Simulation summary

PET-OMat-S (machine-learned potential) gives PtPdCo3Ni in R3m a shear modulus (Hill average) of 69.87 GPa, a Young's modulus (Hill average) of 185.3 GPa, a highest zone-centre vibration of the computed cell of 370.4 cm⁻¹, a Poisson's ratio (Hill average) of 0.326, a longitudinal speed of sound in a polycrystal of 4.776 km/s and a transverse speed of sound in a polycrystal of 2.427 km/s.

r²SCAN+rVV10 gives Mn2Ge in P6_3/mmc a magnetic moment of 2.11 μB/atom.

r²SCAN+rVV10+SOC predicts that Sn3S4Se2 in Cm has a volume of 24.2 Å³/atom.

HISS+SOC predicts that CaZrO3 in Cmcm has a bulk modulus of 152 GPa. Measurements on CaZrO3 (GdFeO3-type perovskite, Pnma) find a bulk modulus of 154 GPa (isothermal, from high-pressure compression).

r²SCAN+rVV10 predicts that YCoAl5 in P4/mmm has a density of states within about 0.2 eV of the Fermi level of 0.258 states/eV per atom.

GAM predicts that InGaBP3 in P63mc (-3% biaxial strain in the (0001) plane) (remark: without LO-TO splitting) has a highest zone-center phonon of 732 cm-1.

LDA predicts that B2 FeSi has a formation energy of -0.69 eV/atom. As measured, FeSi (P213) has a formation enthalpy of -80.3 kJ/mol (298 K).

Stillinger-Weber (force field) gives ordered ZnS0.25Se0.5Te0.25 in Pmm2 a shear modulus (Hill average) of 32.60 GPa, a Young's modulus (Hill average) of 86.18 GPa, a Poisson's ratio (Hill average) of 0.322, a longitudinal speed of sound in a polycrystal of 4.934 km/s, a transverse speed of sound in a polycrystal of 2.530 km/s and an elastic Debye temperature of 294.1 K.

PET-OMat-S (machine-learned potential) predicts that MgMnSe2 in Cm (remark: not the ground state) has a formation energy of -0.83 eV/atom.

optB88-vdW predicts that BiInSe3 in R3m (at 3 GPa) has a volume of 25.9 Å³/atom.

PBEsol predicts that ordered Ba0.75Ca0.25Te in Cmmm has a hole mass (harmonic mean over directions) of 0.345 m_e, a shear modulus (Hill average) of 18.85 GPa, a Young's modulus (Hill average) of 47.67 GPa, a Poisson's ratio (Hill average) of 0.265 and a longitudinal speed of sound in a polycrystal of 3.398 km/s.

HSE06+D3 predicts that YSeI in Pmmn has a density of 4.491 g/cm³, a mean distance to the nearest neighbour of 2.895 Å, a lattice constant a of 4.225 Å, a lattice constant b of 5.612 Å, a lattice constant c of 9.194 Å and a mean distance from the Se site to its 4 nearest neighbours of 2.842 Å.

r2SCAN gives Ba4HfSnO8 in Cmmm (remark: doubtful) a hole mass (harmonic mean over directions) of 1.890 m_e.

PBEsol predicts that FeNi3 in I4/mmm has a magnetic moment of 1.12 μB/atom. In the lab, FeNi3 (Cu3Au type, Pm-3m) shows a saturation moment per atom of 1.2 μB (0 K, ordered state).

HSE06 predicts that CsRbLi2SnSe4 in P2 has a lowest optical phonon at the zone centre (negative if imaginary) of 24.53 cm⁻¹.

AM05 predicts that zincblende HgTe has a volume of 35.0 Å³/atom. Experimentally, it has a volume of 33.70 Å³/atom (diffraction).

PBEsol+SOC gives Cu2CdVS2Se2 in Fmm2 a magnetic moment of 0.13 μB/atom.

PBEsol predicts that Ag3VS2Se2 in Cmm2 (on the lattice of Na3VS2Se2) (remark: without LO-TO splitting) has a highest zone-center phonon of 448 cm-1.

r2SCAN predicts that Pb6S3SeTe2 in C2/m (remark: doubtful) has a hole mass (harmonic mean over directions) of 0.141 m_e.

PBEsol predicts that AgTlTe in Pnma (+1.6% biaxial strain in the (001) plane) (remark: without LO-TO splitting) has a highest zone-center phonon of 142 cm-1.

DD-RSH-CAM predicts that ordered Cd0.5Zn0.5Se in R3m (+2% biaxial strain in the (0001) plane, other dimensions held) has a calculated band gap of 1.85 eV. Experiment gives unstrained Cd0.5Zn0.5Se (alloy, F-43m) a band gap of 2.1 eV (experimental value quoted from Adachi's 2009 compilation).

PET-OMAD-S (machine-learned potential) predicts that SrPdAg4 in P-6m2 (-1% biaxial strain in the (10-10) plane) (remark: without LO-TO splitting) has a highest zone-center phonon of 218 cm-1.

HSE06 gives AuCuIn2Se4 in I-4 a calculated smallest direct gap of 0.438 eV.

HSE06 predicts that SrHfO3 in Cmcm (+1% biaxial strain in the (001) plane) has a calculated band gap of 5.64 eV. Experiment gives unstrained SrHfO3 (cubic perovskite, Pm-3m) a band gap of 6.1 eV.